W2Mo2Se3Te5 (space group No. 156)
functional: rev-vdW-DF2
mean atomic volume: 23 A^3/atom

w-BN
functional: DFT (LDA)
mean atomic volume: 6 A^3/atom
experimental value: BN (F-43m): volume 5.91 Å³/atom (diffraction)

SnSi2O6 (space group No. 21)
functional: DFT (LDA)
mean atomic volume: 16 A^3/atom

SrBiSi2 (space group No. 123), at 0.5 GPa
functional: revPBE
mean atomic volume: 25 A^3/atom

VCoSi (space group No. 216)
functional: DFT-PBEsol
mean atomic volume: 13 A^3/atom
experimental value: VCoSi (Pnma): volume 12.23 Å³/atom (293 K, diffraction)

Hf2CTe2 (space group No. 139)
functional: DFT (LDA)
mean atomic volume: 24 A^3/atom

FePd (space group No. 221)
functional: DFT-r2SCAN
remark: not the ground state
mean atomic volume: 14 A^3/atom

Sc2GaAlO6 (space group No. 146)
functional: DFT-r2SCAN
mean atomic volume: 10 A^3/atom